DFT results

formula & lab value & theory & remark & result \\
\hline
gamma-lithium orthovanadate & Li3VO4 (Pmn21): highest zone-centre phonon = 884 cm⁻¹ (powder, infrared absorption) & DFT (r2SCAN) & without LO-TO splitting & top optical phonon 946 cm-1 \\
vivianite (Fe3(PO4)2·8H2O) & - & r2SCAN+U+rVV10 & - & mean on site force constant (Fe) 180 N/m; mean on site force constant (H) 259 N/m; mean on site force constant (P) 990 N/m; mean on site force constant (O) 442 N/m \\